First-principles data

Formula; Space group; System; Functional; Remark; Result; observed
ZnO; F-43m; -; HSE06@PBE; -; computed smallest direct gap 2.403 eV; band gap 3.27 eV (zinc blende)
Zn4SSeTe2; #6; -; revPBE+D3(BJ); -; harmonic mean of the directional hole effective masses 0.217 m₀; -
In2GaAlN4; P3m1; -; PET-MAD-S 1.6 (machine-learned potential); -; volume per atom 13.2 Å3/atom; -
caesium selenide; #194; 0.5 GPa; PET-OMAD-S (machine-learned potential); without LO-TO splitting; ω_max(Γ) 114 cm-1; -
TiVCN; #156; -; TPSS; -; net spin moment 0.19 Bohr magnetons per atom; -
Ag2CoSnO4; #12; spins antiparallel between neighbouring (110) planes; PW91+U; -; maximum local spin moment 2.717 Bohr magnetons; -
manganese(II) sulfide; #194; -; MACE-MPA-0 (machine-learned potential); -; volume per atom 16.9 Å3/atom; MnS (F-43m): volume 21.95 Å³/atom (diffraction)
β-Ti3Au; Pm-3n; +1.6% biaxial strain in the (001) plane, other dimensions held; r²SCAN; without LO-TO splitting; ω_max(Γ) 309 cm-1; -